According to PET-OMat-S (machine-learned potential), orthorhombic MgAu2SiS4 (Pmn21) has a bulk modulus B of 12 GPa.
At the PET-OMAD-S (machine-learned potential) level, trigonal NbSiC2 (P3m1) shows a bulk modulus B of 197 GPa.
At the rigid-ion Morse (force field) level, orthorhombic ZrGe3O8 (Cmmm) shows a bulk modulus B of 276 GPa.
At the PBE level, delta-HfN shows a bulk modulus B of 272 GPa. Experimentally, HfN (Fm-3m) has a bulk modulus of 306 GPa (rock salt).
According to r2SCAN, wurtzite CdSe (P63mc) has a bulk modulus B of 52 GPa. As measured, CdSe (P63mc) has a bulk modulus of 53 GPa (wurtzite).
According to r2SCAN, cubic Co-Al compound CoAl (Pm-3m) (constrained to the IrAl lattice) has a bulk modulus B of 51 GPa. In experiments on unstrained CoAl (CsCl type, Pm-3m), the bulk modulus is 162 GPa.
At the LDA level, hexagonal GaN shows a bulk modulus B of 199 GPa. Experimentally, it has a bulk modulus of 195 GPa (wurtzite).
According to PET-MAD-S 1.6 (machine-learned potential), trigonal In3Ga3N4As2 (P3m1) has a bulk modulus B of 104 GPa.
At the MACE-MPA-0 (machine-learned potential) level, RuNi2Cu (R3m) shows a bulk modulus B of 206 GPa.
At the MEAM (force field) level, monoclinic Mn-Fe-Co compound Mn3Fe4Co (C2/m) shows a bulk modulus B of 171 GPa.
According to PBEsol, trigonal ordered HgSe0.75Te0.25 (P3m1) has a bulk modulus B of 48 GPa.
According to PET-OMat-S (machine-learned potential), zinc-blende SnC has a bulk modulus B of 119 GPa.